Simulation summary

cubic OsTe₂ (osmium ditelluride) (Pa3̄)
functional: PBEsol, at 300 K with vibrations
PBEsol volume at room temperature including vibrational effects: 21.90 Å³ per atom
measured: volume 21.81 Å³/atom (diffraction)

orthorhombic gallium selenide (Ga₃Se₄) (Pnnm)
functional: r2SCAN+rVV10
E_form: -0.67 eV/atom

trigonal platinum titanium telluride (PtTiTe₄) (P3̄m1)
functional: DFT-r2SCAN
remark: the magnetic order is undecided
total magnetic moment per atom: 0.03 μ_B/atom

cubic titanium cobalt nitride (Ti₃CoN) (Pm3̄m)
functional: DFT-r2SCAN
total magnetic moment per atom: 0.00 μ_B/atom

K2NiF4-type distrontium stannate (I4/mmm)
functional: DFT-r2SCAN
volumetric mass density: 5.72 g/cm³
atomisation energy per atom: 5.24 eV/atom

Pa2GeS (P4/mmm)
functional: DFT-r2SCAN
E_form: -1.14 eV/atom

orthorhombic beryllium gallium telluride (BeGa₂Te₂) (Ibam)
functional: r2SCAN+rVV10
E_form: -0.01 eV/atom

orthorhombic lanthanum titanium copper silicide (LaTiCuSi) (Pmmm), no spin
functional: DFT-r2SCAN
volumetric mass density: 5.68 g/cm³
atomisation energy per atom: 4.80 eV/atom
density of states at the Fermi level: 0.873 per eV per atom

orthorhombic Fe₃GaO₄F₄ (Pmc2₁)
functional: r2SCAN+U
bulk modulus: 112 GPa

tetragonal niobium manganese germanide (Nb₃Mn₂Ge) (I4₁/amd)
functional: DFT-r2SCAN
largest local moment: 2.75 μ_B
Js: 0.00 T
Fermi-level spin polarization magnitude: 0.00 %
lowest energy among non-FM spin configurations, referenced to FM: -30 meV per magnetic atom

trigonal zinc gallium germanide (Zn₂Ga₃Ge₅) (P3̄m1)
functional: DFT-r2SCAN
E_form: 0.04 eV/atom

monoclinic FeMoO₄F (C2/c)
functional: DFT-r2SCAN
total magnetic moment per atom: 0.00 μ_B/atom

cubic Si₄CF₁₂ (I23)
functional: rev-vdW-DF2
E_form: -2.83 eV/atom

orthorhombic intermetallic HfNbCu₂ (Pccm)
functional: DFT-r2SCAN
E_form: -0.09 eV/atom

LiMnGe (P63/mmc)
functional: DFT-r2SCAN
volumetric mass density: 4.86 g/cm³
atomisation energy per atom: 3.20 eV/atom
density of states at the Fermi level: 0.206 per eV per atom

trigonal beryllium tantalum oxide (BeTa₂O₆) (P321)
functional: DFT-r2SCAN
atomic volume: 10.8 Å³ per atom